GdKS2 (11-20) (space group R-3m), 6.1 Å film / HSE06 / calculated band gap 2.50 eV [measured: GdKS2 (R-3m): band gap = 3.76 eV (doped, band edge in photoluminescence excitation)]
ordered Mg0.5Hg0.5S (010) (space group Cm), 9.4 Å film / HISS (remark: doubtful: the cell's symmetry or starting geometry may have kept it from a lower structure) / calculated smallest direct gap 2.759 eV
ordered Al0.5Ga0.5Se (space group Cm) / r²SCAN+D3(BJ) / mean distance from Ga to its 4 nearest neighbours 2.486 Å / mean distance from Al to its 4 nearest neighbours 2.436 Å
Pt3PdNb4Ge4 (space group Pm) / PET-OMat-S (machine-learned potential) / volume 16.3 Å³ per atom
Zr3PbBa2O9 (space group C2) / PBEsol / energy of formation -3.11 eV per atom
Sn4In3AgBa2 (space group C222), Al replacing Sn (site 1 of 3), 1 in 12 / optB88-vdW / density of states within about 0.4 eV of the Fermi level 0.351 states/eV per atom
CeBaN2 (space group P63/mmc), neutral Ce-site vacancy, 32-atom cell / PBEsol (remark: doubtful: the moment doesn't fit the electron count, so bands are partly filled on this k-mesh) / net spin moment of the cell 3.777 μB / largest spin moment on one atom 0.385 μB
RhPt3 (space group I4/mmm) / r2SCAN / lattice constant a 3.903 Å / lattice constant c 7.821 Å
ordered In0.5Ga1.5Te5 (space group Cm) / LDA (remark: doubtful: it includes the strain energy of another functional's geometry) / energy of formation -0.17 eV per atom
IrIn3 (space group Pnma), (110) surface, 8.3 Å film / HSE06 / calculated band gap 0.00 eV [measured: bulk IrIn3 (P42/mnm): band gap = 0 eV (metallic, no gap)]
Ga2Te5, 2D form / r²SCAN+D4 / electron affinity 4.04 eV
SnFeLaSrO6 (space group Pc) / r2SCAN (remark: not the ground state) / lattice constant a 5.641 Å / lattice constant b 5.678 Å / lattice constant c 9.765 Å
CdHg2Zn3Se6 (space group Pmm2), neutral Se vacancy (site 3 of 6), 24-atom cell, from the pure elements / PBEsol / defect formation energy 1.63 eV
PdNi5Ge3 (space group Amm2) / MACE-MPA-0 (machine-learned potential) / bulk modulus 161 GPa
GaIn2Zr (space group I4/mmm), neutral Zr antisite on the In site, 36-atom cell / r²SCAN+D3(BJ)-ATM / density of states within about 0.4 eV of the Fermi level 0.340 states/eV per atom
δ′-NbN (space group P63/mmc), La substituting for Nb, 1 in 18 / LDA (remark: doubtful: it includes the strain energy of another functional's geometry) / substitution energy 2.21 eV